Simulation summary

Q: What does r2SCAN give for Lu$_{16}$O$_{23}$ in P1?
A: The bulk modulus B$_{0}$ is 155 GPa.

Q: What does r2SCAN give for LuMo(PO$_{4}$)$_{3}$ in R-3?
A: The bulk modulus B$_{0}$ is 51 GPa.

Q: What does r2SCAN give for ScMo(PO$_{4}$)$_{3}$ in R-3?
A: The bulk modulus B$_{0}$ is 54 GPa.

Q: What does r2SCAN+rVV10 give for Tl$_{3}$LuIn$_{2}$Se$_{6}$ in C2/m?
A: The bulk modulus B$_{0}$ is 48 GPa.

Task: estimate the r2SCAN result for BaReO$_{3}$ in Pm-3m.
Answer: bulk modulus B$_{0}$ 194 GPa

Q: What does r2SCAN give for KSnP in P6$_{3}$mc?
A: The bulk modulus B$_{0}$ is 32 GPa.

Q: What does r2SCAN+rVV10 give for Y$_{7}$Ge$_{6}$Se$_{20}$ in P2/m?
A: The bulk modulus B$_{0}$ is 27 GPa.

Q: What does r2SCAN+rVV10 give for Cu$_{5}$Sn$_{4}$Bi$_{2}$ in P-3m1?
A: The bulk modulus B$_{0}$ is 73 GPa.

Experiment gives GdVO4 (I41/amd) a bulk modulus of 114.6 GPa (powder, ultrasonic measurements).
Task: estimate the r2SCAN result for GdVO4 in Ia-3d.
Answer: bulk modulus B$_{0}$ 98 GPa

Q: What does r2SCAN give for SrLaPt2 in Amm2?
A: The bulk modulus B$_{0}$ is 69 GPa.

Task: estimate the r2SCAN+U result for Ba$_{2}$NiPtO$_{6}$ in P2$_{1}$/m.
Answer: bulk modulus B$_{0}$ 82 GPa

Task: estimate the r2SCAN result for Ti$_{3}$VC$_{4}$ in Cmmm.
Answer: bulk modulus B$_{0}$ 278 GPa